Computed values

| Compound | Symmetry | System | measured | Theory | Remark | Theoretical band gap [eV] |
|---|---|---|---|---|---|---|
| SnWO₅ (tin tungsten oxide) | #31 | ε_biax = -4.5% in the (010) plane, all other strains zero | - | PBE0@PBE | - | 3.51 |
| ordered Sc₀.₇₅Al₀.₂₅N | #65 | - | - | GW (G0W0@PBE) | - | 1.20 |
| RbLaS2 | R-3m | +2% biaxial strain in the (0001) plane | RbLaS2 (R-3m): band gap = 3.84 eV (doped, band edge in photoluminescence excitation) | HSE06@PBE | - | 3.63 |
| InAlO₃ (indium aluminum oxide) | #167 | - | - | r²SCAN | - | 2.79 |
| Mg₂GeSiN₄ | #4 | biaxial ε∥ = -0.5%, (010) plane | - | PBEsol | - | 3.49 |
| GeSi₂N₄ | #6 | biaxial ε∥ = -1.5%, (001) plane | - | HSE06@PBE | - | 5.39 |
| L12 Ni₃Pt | #221 | under 6 GPa | - | PBEsol | - | 0.00 |
| B2 CsBr | - | - | band gap = 7.3 eV | PBE0@PBE | - | 6.15 |
| MnPSe₃ | #12 | lattice fixed to that of MnPS₃ | unstrained MnPSe3 (R-3): optical gap = 2.5 eV | HSE06 | doubtful: the step to a band edge, which was taken from another method's bands, may not hold here | 1.47 |
| Au₃In₄Sn₂ intermetallic | #164 | uniaxially strained by +2.25% along [0001] | - | r2SCAN+SOC | - | 0.00 |
| ordered Sn₀.₂₅Si₀.₇₅O₂ | #156 | - | - | PBE | - | 3.23 |
| HfZrTi₂Si₈ (hafnium zirconium titanium silicide) | #8 | under 8 GPa | - | r²SCAN | - | 0.00 |
| Pt₂HgTe₃ (platinum mercury telluride) | #164 | ε_biax = -3% in the (0001) plane, all other strains zero | - | LDA | - | 0.00 |
| In₂ScAlN₄ (indium scandium aluminum nitride) | #8 | - | - | vdW-DF2 | - | 1.39 |
| Ti₃NiSi₄ (titanium nickel silicide) | #25 | under 4 GPa | - | AM05 | - | 0.00 |
| ordered Ru₃Ge₀.₅Si₀.₅ | #166 | - | - | WC | - | 0.00 |